crystal; case; theory; V/N [Å3/atom]; lab value
cubic ZnTe; -0.8% [111] uniaxial strain; r2SCAN; 28.4; unstrained ZnTe (F-43m): volume = 28.22 Å³/atom (diffraction)